{"formula": "chalcopyrite lithium indium telluride", "case": "(110)-oriented surface, film 9.2 angstroms in thickness", "xc": "HSE06@PBE", "calculated smallest direct gap [eV]": 2.382, "experimental value": "bulk LiInTe2 (tetragonal, I-42d): band gap = 1.5 eV (direct)"}
{"formula": "In2Ga2PAs3", "sg": "R3m", "case": "neutral As vacancy (next to 4 Ga), 32-atom cell", "xc": "PBEsol+D3(BJ)", "calculated gap between filled and empty levels [eV]": 0.000}
{"formula": "rhombohedral GeSe", "sg": "R3m", "case": "sheet, 1 layer", "xc": "DFT-LDA", "hole mass (harmonic mean over directions) [m_e]": 2.588}
{"formula": "NaLi5", "sg": "P-3m1, #164", "xc": "LAK", "remark": "doubtful: it includes the strain energy of another functional's geometry", "energy of mixing from Li and Na in the Im-3m structure [meV/atom]": 26.74}
{"formula": "Cr3Si-type Mo3Al", "xc": "EAM (force field)", "longitudinal speed of sound in a polycrystal [km/s]": 6.596, "transverse speed of sound in a polycrystal [km/s]": 3.558, "elastic Debye temperature [K]": 464.8}
{"formula": "TaMoS4", "sg": "P-6m2, #187", "case": "neutral molybdenum vacancy, supercell size: 24 atoms, reference: pure elements", "xc": "optB88-vdW", "remark": "doubtful: it includes the strain energy of another functional's geometry", "defect formation energy [eV]": 6.4}
{"formula": "HfNbCN", "sg": "R3m, #160", "case": "tungsten incorporated on the niobium sublattice, substitution level 1/7", "xc": "rev-vdW-DF2", "remark": "doubtful: it includes the strain energy of another functional's geometry", "substitution energy [eV]": 1.8}
{"formula": "stannic oxide (SnO2)", "sg": "I4/m, #87", "case": "(100)-oriented surface, film 5.3 angstroms in thickness", "xc": "PBEsol+D3(BJ)", "remark": "doubtful: it includes the strain energy of another functional's geometry", "surface energy [J/m²]": 1.1}
{"formula": "HfZrTaSe6", "case": "I substituting for Se (next to 2 Ta and 1 Zr) in a sheet, 1 in 18", "xc": "r2SCAN meta-GGA", "density of states within about 0.4 eV of the Fermi level [states/eV per atom]": 0.264}
{"formula": "CsBaI3", "sg": "Pnma, #62", "case": "(100)-oriented surface, film 9.1 angstroms in thickness", "xc": "PBEsol+D3(BJ)", "electron affinity [eV]": 2.3}
{"formula": "MoReS4", "sg": "Cm", "xc": "PBE+D3(BJ)", "volume [Å³ per atom]": 17}
{"formula": "Mg2Cd2Se3Te", "sg": "P3m1", "case": "(11-20) surface, 11.0 Å film", "xc": "HSE06@PBE", "calculated band gap [eV]": 2.4}
{"formula": "bismuth (Bi)", "case": "slab cut parallel to the (11-20) plane, around 9 Å in thickness", "xc": "PBE+SOC", "work function [eV]": 3.7}
{"formula": "IrPd2Ni3Si3", "sg": "Amm2, #38", "xc": "r2SCAN meta-GGA", "mean distance from Ir to its 11 nearest neighbours [Å]": 2.653}
{"formula": "Na2Li2TeSe", "sg": "R3m, #160", "case": "(11-20)-oriented surface, film 11.8 angstroms in thickness", "xc": "DFT (PBEsol)", "calculated band gap [eV]": 2.2}
{"formula": "Sn4S5TeSe2", "sg": "Cm, #8", "xc": "DFT-LDA", "density of states within about 0.4 eV of the Fermi level [states/eV per atom]": 0.180}
{"formula": "ordered GaAs0.75Sb0.25", "sg": "Pmm2, #25", "xc": "r2SCAN meta-GGA", "hole mass (harmonic mean over directions) [m_e]": 0.086}
{"formula": "Mo", "sg": "Im-3m", "case": "(111) surface, 9.9 Å film", "xc": "spline MEAM (force field)", "surface energy [J/m²]": 3.2, "experimental value": "Mo (Im-3m): mean surface energy = 1.96 J/m² (at melting point)"}
{"formula": "Ti2IrNiSi2", "sg": "Pmn2_1, #31", "case": "(100)-oriented surface, film 3.7 angstroms in thickness", "xc": "DFT (PBEsol)", "work function [eV]": 4.6}
{"formula": "lanthanum monoxide (LaO)", "sg": "Fm-3m, #225", "case": "(110)-oriented surface, film 9.0 angstroms in thickness", "xc": "DFT (PBEsol)", "surface energy [J/m²]": 1.5}
{"formula": "potassium nitrate-IV", "case": "(010)-oriented surface, film 10.6 angstroms in thickness", "xc": "PBEsol+D3", "surface energy [J/m²]": 0.5}
{"formula": "GaAl2As2P", "sg": "P3m1, #156", "case": "neutral phosphorus-on-gallium antisite, supercell size: 24 atoms, reference: pure elements", "xc": "DFT (PBEsol)", "defect formation energy [eV]": 2.2}
{"formula": "Ruddlesden–Popper Sr3Ti2O7", "sg": "I4/mmm", "xc": "DFT (PBE)", "calculated widest gap near the Fermi level [eV]": 1.913, "calculated gap between filled and empty levels [eV]": 1.913, "experimental value": "band gap = 3.14 eV (powder, UV-visible diffuse reflectance)"}
{"formula": "Zr2AlC MAX phase", "sg": "P6_3/mmc, #194", "case": "phosphorus incorporated on the carbon sublattice, substitution level 1/8", "xc": "DFT (PBEsol)", "density of states within about 0.4 eV of the Fermi level [states/eV per atom]": 0.420}